Simulation summary

CoHfNiSi2 (Cmme) was studied in MACE-MPA-0 (machine-learned potential), where its bulk modulus B_0 equals 172 GPa.

Within SevenNet-0 (machine-learned potential), CoNiRuSi6 (I4mm) is found to have a bulk modulus B_0 of 155 GPa.

Within LDA, MgZnSe2 (Pmc21) is found to have a bulk modulus B_0 of 59 GPa.

Within MACE-MPA-0 (machine-learned potential), AlGaIn2S6 (R3) is found to have a bulk modulus B_0 of 80 GPa.

hcp Ni (P63/mmc) was studied in EAM (force field), where its bulk modulus B_0 equals 176 GPa. Experimentally, Ni (fcc, Fm-3m) has a bulk modulus of 190 GPa.

GaIn2Sb3 (P3m1) was studied in PET-OMat-S+D3(BJ) (machine-learned potential), where its bulk modulus B_0 equals 44 GPa.

Within EAM (force field), CoFe3Pt3 (Cm) is found to have a bulk modulus B_0 of 156 GPa.

full-Heusler Ga2LiRh was studied in PBEsol, where its bulk modulus B_0 equals 123 GPa.

Within r2SCAN, hcp cadmium metal is found to have a bulk modulus B_0 of 50 GPa. As measured, it has a bulk modulus of 47.1 GPa.

Within PBE, wurtzite carborundum (input structure: wurtzite (B4)) is found to have a bulk modulus B_0 of 214 GPa. Experiment gives SiC (β (cubic), F-43m) a bulk modulus of 224 GPa.

Within PET-OMAD-S (machine-learned potential), AgCu5Sn2 (Pm) is found to have a bulk modulus B_0 of 109 GPa.

Within BLYP, AsGaIn2P2 (P3m1) is found to have a bulk modulus B_0 of 47 GPa.

N3Nb2Ta4 (Cm) was studied in PET-OMat-S (machine-learned potential), where its bulk modulus B_0 equals 271 GPa.

Within PBE, N2OTi2 (Cmc21) is found to have a bulk modulus B_0 of 102 GPa.

alpha-tungsten silicide was studied in PBE, where its bulk modulus B_0 equals 219 GPa. When WSi2 (I4/mmm) is measured, the bulk modulus is 222 GPa.

Fe3Pd (Fm-3m) was studied in EAM (force field), where its bulk modulus B_0 equals 183 GPa.

Within PBEsol, AlBO3 (aluminium orthoborate) (R-3c) (fixed GaBO3 cell) is found to have a bulk modulus B_0 of 150 GPa. In experiments on unstrained AlBO3 (R-3c), the bulk modulus is 207.2 GPa (synchrotron powder XRD in a diamond anvil cell at room temperature).

Nb4AsP3 (P1) was studied in PET-MAD-S 1.6 (machine-learned potential), where its bulk modulus B_0 equals 166 GPa.

NaCl-type lanthanum monoselenide was studied in PBEsol, where its bulk modulus B_0 equals 78 GPa. When it is measured, the bulk modulus is 74 GPa.

Within CHGNet 0.3.0 (machine-learned potential), CoCO3 (R-3c) is found to have a bulk modulus B_0 of 52 GPa. Measurements on it find a bulk modulus of 125 GPa (calcite structure, powder, 300 K, high-pressure energy-dispersive XRD).

SrCaVO4 (I4mm) was studied in SevenNet-0 (machine-learned potential), where its bulk modulus B_0 equals 135 GPa.

Within MACE-MPA-0 (machine-learned potential), cubic lanthanum aluminum oxide (Pm-3m) (fixed YAlO3 cell) is found to have a bulk modulus B_0 of 267 GPa. In the lab, unstrained LaAlO3 (R-3c) shows a bulk modulus of 190 GPa.

Within RPBE+D3, zinc-blende aluminium antimonide is found to have a bulk modulus B_0 of 53 GPa. As measured, it has a bulk modulus of 59.3 GPa (sphalerite, 300 K, from elastic constants, ultrasonic wave propagation).

Within PET-MAD-S 1.6 (machine-learned potential), FLaMg2Te3 (P-6m2) is found to have a bulk modulus B_0 of 56 GPa.